{"compound": "hexagonal CrSi2", "system": "(0001) face, 6.3 Å thick", "method": "DFT-r2SCAN", "surface energy [J/m2]": 2.0}
{"compound": "Sb2SeTe2", "space_group": "R3m", "system": "sheet, layer count 1", "method": "PBE+D3", "remark": "doubtful", "CBM depth below vacuum [eV]": 4.0}
{"compound": "alpha-GeSe", "method": "rev-vdW-DF2", "volume per atom [A^3/atom]": 24, "measured": "volume = 22.91 Å³/atom (diffraction)"}
{"compound": "Cu2In2S3Se", "space_group": "C2", "system": "Cl substituting for S (site 1 of 2), 1 in 12", "method": "DFT-PBE", "remark": "doubtful: it includes the strain energy of another functional's geometry", "substitution energy [eV]": 0.6}